Compound, Symmetry, System, measured, Functional, Remark, Calculated band gap [eV]
Mg4La4N4SO3, Cm, "+4.5% biaxial strain in the (001) plane, other dimensions held", -, DFT-HSE06, -, 1.83
Ca9Te2SeC9, P-62m, -, -, DD-PBE0, -, 1.83
NbW2CoAl2, Pmma, -, -, DFT-HSE06, -, 0.00
C20H28I2O4, P21/c, -, -, DD-r²SCANH, -, 6.27
HfZrO2Se2, Pmm2, at p = 8 GPa, -, GW (G0W0@PBE), -, 1.52
fcc Ar, -, -, band gap = 14.16 eV (limit of the j=3/2 exciton series), r²SCAN+D3(BJ), -, 9.62
FePtSb6, C2/m, -, -, DFT-HSE06, -, 0.38
MnNiV2O7, C2, under uniaxial strain of -4.5% in the [001] direction, -, DFT-HSE06, not the ground state; doubtful: it relaxed to a cell whose proportions differ from the given one's by over 8%, 3.17